Calculated properties

Task: estimate the r2SCAN meta-GGA result for ZrNi$_2$P$_2$ in I4/mmm, No. 139.
Answer: magnetization M 0.00 μB/atom

Q: What does VASP (PBEsol with hybrid band edges) give for CuI doped with lithium (10^16.4 cm⁻³) and silver (10^18.4 cm⁻³) and annealed at 200 °C following growth at 200 °C in 10^−3 bar of hydrogen with anion share 1 (remark: hydrogen from H2 or its compound with the anion, whichever gives it the lower chemical potential)?
A: The log10 of the hole concentration in cm⁻³ is 19.03, the log10(compensating charge concentration [cm^-3]) is 16.1, the log₁₀(solubility/cm⁻³) is 21.17 and the dopant supersaturation is -0.260 eV.

Q: What does r²SCAN+rVV10 give for PbSnF$_8$ in I$\bar{4}$, No. 82?
A: The volumetric mass density is 6.54 g/cm3, the energy above the convex hull of competing phases is 11 meV per atom and the crystal binding energy relative to isolated atoms is 3.75 eV/atom.

Task: estimate the DFT (PBEsol) result for Ag$_2$SeO$_4$ in Fd$\bar{3}$m, No. 227.
Answer: average volume per atom 13.3 A^3/atom
As measured, Ag2SeO4 (Fddd) has a volume of 14.60 Å³/atom (diffraction).